At the rev-vdW-DF2 level, GeSSe in P3m1, #156 shows a formation energy per atom of -0.23 eV per atom.
At the rev-vdW-DF2 level, TiTa in R-3m, #166 shows a V/N of 17.8 Å³/atom.
According to DFT (PBEsol), Al4N2AsSb in P-42m, #111 has a lowest zone-center optical phonon frequency (negative if imaginary) of 108.9 cm-1.
According to DFT (PBEsol), Cu2HgSiSe4 in I-4, #82 (at p = 4 GPa) has a V/N of 21.0 Å³/atom.
According to r2SCAN meta-GGA, LiPdVF6 in P-31c, #163 has a largest atomic spin magnetic moment of 1.730 μB.
According to DFT (PBEsol), AgAu2Ga in F-43m has a formation energy per atom of -0.05 eV per atom.
According to HSE06 hybrid DFT, TiSi3O8 in C222, #21 has a calculated lowest direct bandgap of 5.019 eV.
According to DFT (PBE), HfWO5 in I4mm, #107 (remark: doubtful) has an electron effective mass of 0.46 m_e.
At the DFT (PBE) level, face-centered cubic Ir shows a DOS near EF (about ±0.2 eV) of 0.951 states/eV per atom, an average vF of 7.674 10⁵ m/s, an isotropic shear modulus μ (Hill approximation) of 221.0 GPa, an isotropic Young's modulus in the Voigt–Reuss–Hill (VRH) scheme of 547.9 GPa, a stiffness matrix element C11 of 585.2 GPa and a stiffness matrix element C12 of 233.6 GPa. In the lab, it shows a shear modulus of 210 GPa (fcc, 293 K), a Young's modulus of 538 GPa (fcc, 298 K), a C11 of 580 GPa (fcc, 298 K) and a C12 of 242 GPa (single crystal, 300 K).
According to DFT (PBEsol), CuAg2TeS3I in Cm, #8 has a formation energy per atom of -0.13 eV per atom.
According to DFT (PBEsol), hexagonal diamond Si (under biaxial strain of -2.25% in the (0001) plane) has a lowest zone-center optical phonon frequency (negative if imaginary) of 91.81 cm-1 and an average high-frequency dielectric constant of 13.47. When unstrained Si (diamond, Fd-3m) is measured, the electronic permittivity is 11.9 (298 K).
According to DFT (PBE), ordered Mg0.5Cd0.5S0.5Te0.5 in R3m, #160 (under biaxial strain of -1% in the (11-20) plane) (remark: doubtful) has a low-frequency dielectric constant of 9.6.
At the DFT (PBEsol) level, Sc3GaC in Pm-3m, #221 shows a V/N of 17.4 Å³/atom.
At the HSE06 hybrid DFT level, cassiterite (SnO2) (uniaxially strained by +1.5% along [100], zero transverse strain) shows a calculated lowest direct bandgap of 2.681 eV. Experiment gives SnO2 (P42/mnm) a band gap of 3.6 eV (n-type).
At the ADP (force field) level, bcc Nb (at p = 5 GPa) shows a V/N of 17.3 Å³/atom. Experimentally, Nb (Im-3m) at ambient pressure has a volume of 18.56 Å³/atom (diffraction).
According to MACE-MPA-0 (machine-learned potential), La2Mn2O3Se2 in I4/mmm, #139 (ε_[100] = -1%, uniaxial) has a strain energy of 0.679 meV atom⁻¹ and an applied uniaxial stress (σ > 0 for tension) of -1.171 GPa.
At the DFT-LDA level, YGaN2 in P-4m2, #115 shows a formation energy per atom of -1.29 eV per atom.
At the DFT (PBE) level, TbNi4Si in Cmmm (+1% biaxial strain in the (001) plane) shows a V/N of 13.9 Å³/atom.
According to r2SCAN meta-GGA, TiNbN2 in P4/mmm, #123 (ε_[110] = +0.5%, uniaxial) has a calculated VBM–CBM gap of 0.00 eV.
According to DFT (PBEsol), L10 FePd in P4/mmm, #123 has a DOS near EF (about ±0.2 eV) of 0.638 states/eV per atom, an average vF of 4.846 10⁵ m/s, a spin polarization ratio near the Fermi energy of -56.02 % and a largest atomic spin magnetic moment of 2.868 μB. Experiment gives FePd (P4/mmm) an ordered moment of 3.01 μB (for Fe, extrapolated from room temperature to 0 K, by neutron diffraction).
According to MS2, WTi2SnS8 in C2/m, #12 has a DOS near EF (about ±0.4 eV) of 0.365 states/eV per atom.
According to DFT (PBEsol), CuPt-ordered In0.5Ga0.5Sb in R3m, #160 has a ρ of 5.628 g/cm³, an avg. NN distance rNN of 2.693 Å, an a-axis lattice constant of 4.465 Å, a c of 21.95 Å and a minimum Ga–neighbor distance d_min of 2.646 Å.
According to DFT (PBE), Sm2Mn13Ni4C2 in C2/m, #12 has a formation energy per atom of -0.06 eV per atom.
According to GW (G₀W₀@PBE), WZ AlAs (under biaxial strain of +1.2% in the (10-10) plane) has a calculated lowest direct bandgap of 2.390 eV. As measured, unstrained AlAs (zincblende, F-43m) has a smallest direct gap of 3.14 eV (300 K, transmission).
At the DFT (PBEsol) level, a nanosheet of PbO (uniaxially strained by +2% along a shortest lattice vector) shows a strain energy of -0.079 meV atom⁻¹ and a uniaxial stress (tension positive) of -0.041 N/m.
According to TPSS, CoAuSi2 in Pmn21, #31 (ε_[100] = -3.6%, uniaxial) has a DOS near EF (about ±0.2 eV) of 0.371 states/eV per atom.
According to MACE-MPA-0 (machine-learned potential), ordered Hf0.25Zr0.75N in P-3m1, #164 (at p = 4 GPa) has a V/N of 11.9 Å³/atom.
At the DFT (PBEsol) level, AgSn2Sb2 in P-3m1, #164 (at p = 2 GPa) shows a V/N of 23.6 Å³/atom.
According to DFT (PBEsol), HfSi2O6 in C222, #21 (at p = 3 GPa) has a V/N of 16.5 Å³/atom.
At the HSE06@PBE level, K2MgO2 in Immm, #71 shows a calculated lowest direct bandgap of 2.625 eV.
According to SevenNet-0 (machine-learned potential), Gd2Au2GaBi in P-6m2, #187 has a V/N of 23.8 Å³/atom.
At the DFT (PBE) level, a nanosheet of ZrSnSe4 (+4.8% in-plane uniaxial strain perpendicular to the shortest lattice vector) shows a DOS near EF (about ±0.2 eV) of 0.184 states/eV per atom.